When GaN: GaN with 1 C, 1 Si and 2 H added, and 1 Ga removed, in charge state +2, structure edd58b is calculated with r2SCAN, the E − E_start is -4.18 eV.
When NaAlSi3 [No. 156] is calculated with r2SCAN+rVV10, the magnetization M is 0.00 Bohr magnetons per atom.
When GaAs:Zn ([Zn] = 10^19.8 cm⁻³, growth temperature 695 °C, anion share 0.9) is calculated with VASP (PBEsol with hybrid band edges) (remark: in holes, at the solubility limit), the log10 of the doping limit in cm⁻³ is 19.82.
When GaAs, doped with 10^19.5 cm⁻³ Be, grown at 900 °C with anion share 0.65 and 10^−0.5 bar of hydrogen, annealed at 575 °C is calculated with VASP (PBEsol), the common logarithm of the number of holes per cubic centimeter is 19.50, the acceptor ionization energy EA is 0.0202 eV, the compensating charge density (log10 of the value in cm⁻³) is 15.35, the log10 of the solid solubility limit in atoms/cm³ is 20.90 and the supersaturation in energy terms is -0.806 eV.
When BaRh2B2H [No. 139] is calculated with r2SCAN, the density ρ is 7.27 g/cm3, the decomposition energy (negative if stable) is 62 meV/atom, the cohesive energy is 5.11 eV atom⁻¹ and the electronic DOS g(EF) is 0.26 per eV per atom.
We ran r2SCAN+rVV10 on SrCdClF3 [No. 129] and found that its calculated bandgap energy is 3.27 eV.
We ran PBE on D022 VNi3 [I4/mmm] and found that its mean atomic volume is 11.2 Å³ per atom. Experiment gives VNi3 (I4/mmm) a volume of 11.31 Å³/atom (diffraction).
When Ru2AuAl3 [P4/mmm] is calculated with r2SCAN, the density ρ is 9.47 g/cm3, the decomposition energy (negative if stable) is 9 meV/atom, the cohesive energy is 5.16 eV atom⁻¹ and the electronic DOS g(EF) is 0.21 per eV per atom.